{"formula": "RhCo2", "sg": "No. 12", "case": "(201) slab", "xc": "DFT-r2SCAN", "surface energy [J/m²]": 2.33}
{"formula": "NbCuO3", "sg": "No. 161", "observed": "NbCuO3 (C2/m): volume = 13.54 Å³/atom (diffraction)", "xc": "DFT-r2SCAN", "volume [Å³ per atom]": 11.1}
{"formula": "Li3Ba3YSc2O9", "sg": "C2221", "xc": "DFT-HSE06", "calculated band gap [eV]": 4.43}
{"formula": "Ga4RaO7", "sg": "No. 176", "xc": "derived from a search for surface states (r²SCAN)", "remark": "may differ on a face or cut of like energy", "share of the crystal's semilocal gap that the face keeps [%]": 86}
{"formula": "LiCa7Te8F48", "sg": "I4mm", "xc": "r²SCAN0", "calculated band gap [eV]": 2.96}
{"formula": "VBO4", "sg": "I-4", "xc": "DFT-r2SCAN", "hole self-trapping energy [eV]": 0.47, "depth of the self-trapped hole's level [eV]": 1.19}
{"formula": "HfBaSe3", "sg": "No. 62", "xc": "DFT-HSE06", "calculated least direct gap [eV]": 1.60, "calculated band gap with spin-orbit coupling [eV]": 1.38}
{"formula": "CsSeS", "sg": "No. 14", "xc": "r²SCAN+rVV10", "shear modulus [GPa]": 8, "Young's modulus [GPa]": 20}
{"formula": "TaRbSb2", "sg": "No. 15", "xc": "DFT-r2SCAN", "volume [Å³ per atom]": 36.2}
{"formula": "ThO2", "sg": "P63/mmc", "case": "(11-20) surface", "xc": "r²SCAN+rVV10", "surface energy [J/m²]": 0.36}
{"formula": "Sr2KNClF", "sg": "No. 156", "case": "(11-20) slab", "xc": "DFT-r2SCAN", "surface energy [J/m²]": 0.66}
{"formula": "GaTaPd2", "sg": "No. 225", "xc": "DFT-r2SCAN", "density [g/cm³]": 12.38, "energy above competing phases [meV/atom]": 161, "cohesive energy [eV/atom]": 5.11, "states at Fermi level [per eV per atom]": 0.44}
{"formula": "PtTe4", "sg": "P4/nbm", "case": "(001) surface", "xc": "r²SCAN+D4", "remark": "perhaps lowered by a distortion", "surface energy [J/m²]": 0.16}
{"formula": "MgHgIn4Se8", "sg": "P-4", "case": "neutral In vacancy", "xc": "r²SCAN+rVV10", "change of the net moment by a vacancy [μB]": 1}
{"formula": "RuTeSe", "sg": "No. 61", "case": "(001) slab", "xc": "DFT-r2SCAN", "surface energy [J/m²]": 0.77}
{"formula": "Bi12Ir4Ba", "sg": "No. 204", "xc": "r²SCAN+rVV10, from the elastic constants", "longitudinal sound speed of a polycrystal [km/s]": 3.40, "shear sound speed of a polycrystal [km/s]": 1.82, "Debye temperature from the elastic constants [K]": 198}